ilmenite-type calcium stannate by AM05 -> calculated largest spacing between adjacent energy levels near the Fermi level 3.211 eV, calculated E_gap (HOMO-LUMO) 3.211 eV [expt.: band gap 4.4 eV (powder, optical absorption)]
CrPdAs(001) slab (#62), 15.1 Å film by HSE06 (remark: doubtful: it includes the strain energy of another functional's geometry) -> specific surface energy 1.2 J/m²